First-principles data

With r2SCANh, we obtain for monoclinic PbSiO₃ (P2/c) a lattice constant a of 11.248 angstrom, a lattice parameter b of 7.048 angstrom, a c-axis length of 13.008 angstrom and a β of 119.84 deg. In the lab, it shows a = 11.195, b = 7.037 Å (single crystal, single-crystal X-ray diffraction, on the paper's own axes). With RPBE, we obtain for YNiC2 (Amm2) an atomic volume of 13 Å³/atom. Calculations on CdCl2-type NiI2 (R-3m) with r2SCAN+U+rVV10 yield a spin moment per Ni atom of 1.52 μ_B. In experiments on NiI2 (R-3m), the ordered moment is 1.6 μB (for Ni, 4.2 K, neutron diffraction). Calculations on CdCl2-type NiCl₂ (R3̄m) (r2SCAN-D4 optimized structure) with DFT-HSE06 (remark: on the structure from r²SCAN+D4, of the electrons alone, at long wavelengths) yield a refractive index (RI) of 1.89 and a birefringence δ of 0.237. Calculations on alpha-SnSe (Pnma) (on the r2SCAN+rVV10 structure) with DFT-HSE06 yield a calculated smallest direct band-gap energy E_g,dir of 1.30 eV. As measured, it has a smallest direct gap of 1.07 eV (orthorhombic (GeS-type, Pnma), single crystal, 20 K, photoreflectance). Calculations on C40 VSi₂ (P6₄22) with vdW-DF3-opt2 yield a lattice constant a of 4.554 angstrom and a c-axis length of 6.351 angstrom. When it is measured, a = 4.571 Å (hexagonal). Calculations on cubic double perovskite Ba₂MgWO₆ with r2SCAN+D3 yield a low-frequency dielectric constant of 20. Measurements on it find a static permittivity of 19 (complex perovskite, at microwave frequency). Calculations on zeta-Fe2N-type V₂C with vdW-DF3-opt2 yield a lattice constant a of 4.516 angstrom, a lattice parameter b of 5.713 angstrom and a c-axis length of 5.003 angstrom. Experimentally, V2C (Pbcn) has a = 4.57, b = 5.742, c = 5.026 Å (diffraction, on the paper's own axes). With revPBE+D3, we obtain for triclinic Fe₂B₂O₅ (P1̄) (remark: D3 may have made this false) an atomic volume of 10 Å³/atom. Calculations on SrSeO4 (P21/c) (on the r2SCAN structure) with evGW0 yield a calculated smallest direct band-gap energy E_g,dir of 7.85 eV. With SCAN, we obtain for α-P₄S₃ a calculated band gap E_g of 2.9 eV. Calculations on millerite (NiS) (R3m) with revTPSS yield a magnetization M of 0.0 Bohr magnetons per atom. Calculations on monoclinic AlBr₃ (P2₁/c) with vdW-DF2 yield a lattice constant a of 7.783 angstrom, a lattice parameter b of 7.052 angstrom, a c-axis length of 10.361 angstrom and a β of 97.03 deg. With LAK, we obtain for Eu (Im-3m) a spin moment per Eu atom of 7.56 μ_B. In the lab, Eu (bcc, Im-3m) shows an ordered moment of 5.9 μB (for Eu, helicoidal structure). Calculations on cubic Li₂ZnGe (F4̄3m) (structure from r2SCAN relaxation) with r2SCAN0 yield a calculated band gap E_g of 1.1 eV. With r2SCAN+rVV10, we obtain for orthorhombic MoO₃ a highest Γ-point phonon frequency including LO-TO splitting of 1061 cm⁻¹. Calculations on cubic Ni₂MnGa (Fm3̄m) with r2SCAN+D4 yield a lattice constant a of 5.748 angstrom. Experiment gives it a = 5.825 Å (cubic L2_1 Heusler austenite, powder, neutron diffraction). With HSE06+D3, we obtain for hexagonal CeCo₃B₂ (P6/mmm) a magnetization M of 0.0 Bohr magnetons per atom. With HSE06, corrected for spin-orbit coupling, we obtain for orthorhombic CsHoZnTe₃ (Cmcm) (remark: 4f levels left out) a calculated smallest direct band-gap energy E_g,dir of 1.91 eV. Experimentally, CsHoZnTe3 (Cmcm) has a band gap of 2.12 eV (approximate value). With RPA, we obtain for tetragonal MoSi₂ (structure from r2SCAN relaxation) a bulk modulus B_0 of 211 GPa. When it is measured, the bulk modulus is 193.5 GPa (tetragonal, sample density 6.041 g/cm3, about 97% dense). Calculations on 211 MAX phase Cr₂AlC with BLYP yield a shear modulus of a randomly oriented polycrystal of 113 GPa, a tensile modulus (isotropic) of 273 GPa, an isotropic transverse contraction ratio of 0.204, an elastic constant C11 of 302 GPa, an elastic constant C12 of 62.3 GPa and an elastic constant C13 of 86.0 GPa. In the lab, it shows a shear modulus of 116 GPa (sample of density 5.1 g/cm3), a Young's modulus of 245 GPa (polycrystal, ultrasonic speeds of sound) and a Poisson's ratio of 0.2. With LAK, we obtain for dhcp La (P63/mmc) an atomic volume of 43 Å³/atom. Experiment gives it a volume of 37.42 Å³/atom (diffraction). Calculations on pseudo-hollandite TlCr₅Se₈ with optB86b-vdW yield a calculated smallest direct band-gap energy E_g,dir of 0.54 eV. Calculations on orthorhombic NaMnF₃ (Pnma) with B3LYP yield a ΔH_f of -3.0 eV/atom.